First-principles data

r2SCAN+D3(BJ) gives trigonal Te (P3₁21, No. 152) a volume of 33.9 A^3/atom. In the lab, it shows a volume of 33.99 Å³/atom (diffraction).
BLYP predicts that the Pt-Cu compound Pt₃Cu (P6̄m2, No. 187) (remark: doubtful: it includes the strain energy of another functional's geometry) has an E_form of 0.04 eV per atom.
PBE predicts that a nanosheet of tungsten molybdenum selenide (WMoSe₄) has a valence band maximum below the vacuum level of 5.18 eV.
MACE-MPA-0 (machine-learned potential) predicts that MnP-type NiSi (Pnma, No. 62) ((001) plane strained biaxially by +2.4%) has a volume of 12.3 A^3/atom. In the lab, unstrained NiSi (Pnma) shows a volume of 12.15 Å³/atom (diffraction).
PBEsol predicts that HfZrTiSiO₈ (P2, No. 3) (+2% (100) biaxial strain, out-of-plane dimension fixed) has an E_strain of 11.57 meV atom⁻¹ and a mean in-plane normal stress in the tension-positive convention of 7.855 GPa.
PBEsol gives cubic Laves phase HfZn₂ a polycrystalline longitudinal sound velocity of 4.388 km s⁻¹, a polycrystalline transverse sound velocity of 2.411 km s⁻¹ and an elastic Debye temperature θ_D of 319.1 K. In experiments on it, the Debye temperature is 289 K (cubic Laves, MgCu2 type, calorimetric, low-temperature heat capacity).
revTPSS predicts that indium gallium aluminum phosphide (InGa₂Al₂P₅) (Imm2, No. 44) ((010) plane strained biaxially by -2.4%) has an average electron effective mass of 0.36 m0.
RPBE gives GeSi₇ (Amm2, No. 38) a volume of 21.3 A^3/atom.
CHGNet 0.3.0 (machine-learned potential) gives cuprite Cu₂O ((001) plane strained biaxially by +0.8%) a volume of 13.1 A^3/atom. When unstrained Cu2O (Pn-3m) is measured, the volume is 12.96 Å³/atom (diffraction).
Tersoff (force field) predicts that Ge₅Si₃ (Cm, No. 8) has a volume of 21.6 A^3/atom.
HSE06@PBE gives AlNO₄ (P3₂21, No. 154) a calculated energy band gap of 7.77 eV.
PBE+D3(BJ) predicts that the Mg-Tl-Al compound Mg₁₀TlAl (C2, No. 5) (remark: doubtful: it includes the strain energy of another functional's geometry) has an E_form of 0.02 eV per atom.
PET-OMat-S (machine-learned potential) predicts that AsNbSe₄ (Cmmm, No. 65) has a volume of 25.3 A^3/atom.
SevenNet-0 (machine-learned potential) predicts that rutile VO2 (P42/mnm) (remark: doubtful: it relaxed to a cell whose proportions differ from the given one's by over 8%) has a volume of 10.3 A^3/atom. In experiments on VO2 (P42/mnm), the volume is 9.77 Å³/atom (diffraction).
LDA predicts that La4CdOS6 (P63mc) (remark: doubtful: it includes the strain energy of another functional's geometry) has an E_form of -2.26 eV per atom.
r2SCAN gives Cd₄S₃Te (P3m1, No. 156) ((0001) plane strained biaxially by -3.6%) a lowest zone-center optical phonon frequency (negative if imaginary) of 21.33 cm⁻¹.
PET-MAD-S 1.6 (machine-learned potential) gives scandium gallium indium nitride (ScGa₂In₃N₆) (Cm, No. 8) a Voigt–Reuss–Hill shear modulus of 65.31 GPa, a modulus of elasticity (Hill average) of 171.2 GPa, a Poisson's ratio (Hill) of 0.311, a polycrystalline longitudinal sound velocity of 6.249 km s⁻¹, a polycrystalline transverse sound velocity of 3.274 km s⁻¹ and an elastic Debye temperature θ_D of 453.2 K.
HSEsol gives Mn2OSe (P-4m2) a net magnetic moment μ of 0.00 μB/atom.
rev-vdW-DF2 gives LuNi₂B₂C (I4/mmm, No. 139) ([110] axis strained by +1.5%, remaining dimensions unchanged) a mean density of states in a window of roughly ±0.2 eV centred on E_F of 0.493 states/eV per atom.
HSE06@PBE gives ZnSiN₂ (R3m, No. 160) a calculated direct gap E_g,dir of 2.026 eV.
PET-OMAD-S (machine-learned potential) predicts that ZnAl (R-3m) (+2% biaxial strain in the (0001) plane) has an E_strain of 1.703 meV atom⁻¹ and a mean in-plane normal stress in the tension-positive convention of 0.701 GPa.
r2SCAN+rVV10 predicts that Mo₃AlC₂ MAX phase ((0001) plane strained biaxially by +1.2%) has a mean density of states in a window of roughly ±0.4 eV centred on E_F of 0.705 states/eV per atom.
r2SCAN gives Sc3GaAl2N6 (Cm) (remark: doubtful: it includes the strain energy of another functional's geometry) an E_form of -1.59 eV per atom.
PET-OMAD-S (machine-learned potential) gives MgZn3S3Se (R3m) (+1.5% uniaxial strain along [1-100], other dimensions held) an E_strain of 1.549 meV atom⁻¹ and a uniaxial stress (+ tensile, − compressive) of 1.597 GPa.
PBEsol gives magnesium cadmium telluride (MgCd₂Te₃) (P3m1, No. 156) a hole eff. mass (directional harmonic avg.) of 0.240 m0.
r2SCAN predicts that ferroelectric RbH₂PO₄ has a calculated direct gap E_g,dir of 6.031 eV.
PBE gives Ba₂Cd₂BiAsF₂ (P4mm, No. 99) ((001) plane strained biaxially by +0.5%) a volume of 25.9 A^3/atom.
MACE-MPA-0 (machine-learned potential) gives the Co-In-Ni compound Co₂InNi (Cmmm, No. 65) (remark: without LO-TO splitting) an ω_max(Γ) of 263 cm⁻¹.
r2SCAN predicts that Al4PAs2Sb (Pm) (remark: doubtful: it includes the strain energy of another functional's geometry) has an E_form of -0.53 eV per atom.
PBEsol predicts that the Nb-Tl compound Nb₃Tl (Pm3̄n, No. 223) has a mass density of 10.92 g/cm3, a mean nearest-neighbour (NN) spacing of 2.716 Å, a cell length a of 5.277 Å and an average nearest-neighbor distance at the 12-coordinate Tl site of 2.950 Å. Measurements on it find a = 5.297 Å (diffraction).
PBEsol predicts that Ba₂InSbO₆ (P4/mmm, No. 123) has an E_form of -2.17 eV per atom.
AM05 gives the Al-Rh compound AlRh₂ (I4/mmm, No. 139) a calculated energy band gap of 0.00 eV.